We ran r2SCAN+D3(BJ)-ATM on La2IrRh (space group Fm-3m, No. 225) and found that its volume per atom is 22.7 Å³ per atom. When GeSi5 (space group I-4m2, No. 119) (-1% uniaxial strain along [110]) is calculated with GFN1-xTB (tight binding), the volume per atom is 22.3 Å³ per atom. When CsZnAlF6 (space group P312, No. 149) is calculated with DFT-r2SCAN, the volume per atom is 16.9 Å³ per atom. When B19 TiNi is calculated with DFT-PBEsol (remark: doubtful: it relaxed to a cell whose proportions differ from the given one's by over 8%), the volume per atom is 13.0 Å³ per atom. In experiments on TiNi (P21/m), the volume is 13.70 Å³/atom (diffraction). When Y3Ru2Ni (space group P4/mmm, No. 123) (-1% biaxial strain in the (110) plane) is calculated with DFT-HSE06, the volume per atom is 19.1 Å³ per atom. When AuHSe (space group Aem2, No. 39) is calculated with r2SCAN+D3(BJ), the volume per atom is 20.0 Å³ per atom. We ran DFT-PBEsol on Zr2SiGeO8 (space group I-4m2, No. 119) (+2% biaxial strain in the (110) plane) and found that its volume per atom is 11.5 Å³ per atom. We ran DFT-HSE06 on Ti3O (space group Cmcm, No. 63) and found that its volume per atom is 14.4 Å³ per atom. When Ti3O (P-31c) is measured, the volume is 13.72 Å³/atom (diffraction). When In2GeTe (space group I-42d, No. 122) (-0.8% biaxial strain in the (001) plane) is calculated with vdW-DF-cx, the volume per atom is 33.1 Å³ per atom. When MgCd2O3 (space group P-3m1) is calculated with PET-OMat-S (machine-learned potential), the volume per atom is 12.3 Å³ per atom. When Ba4Zn (space group I4/m) is calculated with r2SCAN+SOC, the volume per atom is 50.9 Å³ per atom. We ran DFT-HSE06 on Ta4Nb3 (space group P6/mmm, No. 191) and found that its volume per atom is 18.4 Å³ per atom. When GaAl3P2Bi2 (space group R3m, No. 160) (-0.75% biaxial strain in the (0001) plane) is calculated with DFT-PBEsol, the volume per atom is 25.4 Å³ per atom. We ran PET-MAD-S 1.6 (machine-learned potential) on ordered Sn0.5Ge0.5 (space group Cm, No. 8) and found that its volume per atom is 27.6 Å³ per atom. We ran DFT (LDA) on PtPdSi (space group F-43m) and found that its volume per atom is 14.9 Å³ per atom. When Ge5Si2C (space group Cmm2, No. 35) is calculated with DFT-PBEsol, the volume per atom is 18.8 Å³ per atom.